Calculated properties

Sr₂CdH₆ [Fm-3m] by LDA -> V/N 11.9 Å3/atom
AgCu₅ [Pmmm] by MACE-MPA-0 (machine-learned potential) -> V/N 13.1 Å3/atom
ScAsSe₃ [P2₁/m] by r2SCAN -> V/N 24.9 Å3/atom
Hf2Ir [I4/mcm] by GAM -> V/N 19.8 Å3/atom
Pb₃S₂Se [C2/c], (001)-plane biaxial strain: -1.6% by r2SCAN+rVV10 -> V/N 26.7 Å3/atom
L21 FeCo₂Ga by PET-OMat-S (machine-learned potential) -> V/N 11.7 Å3/atom; vs lab value: volume = 11.80 Å³/atom (diffraction)
Z-phase TaCrN, (001)-plane biaxial strain: +1.5% by AM05 -> V/N 11.1 Å3/atom
BSeCl [Amm2] by r2SCAN+D3(BJ) -> V/N 24.4 Å3/atom
La2Sc2AlN5 [R3m] by BEEF-vdW -> V/N 13.6 Å3/atom
YCuOSe [P4/nmm], at 7.5 GPa by r2SCAN -> V/N 15.2 Å3/atom
cubic antiperovskite Ca3GeO [Pm-3m], at 2 GPa by SOGGA11 -> V/N 21.7 Å3/atom; vs lab value: Ca3GeO (Pm-3m) at ambient pressure: volume = 21.14 Å³/atom (diffraction)
Li₇O₂Cl₃ [I4/mmm] by vdW-DF3-opt1 -> V/N 12.3 Å3/atom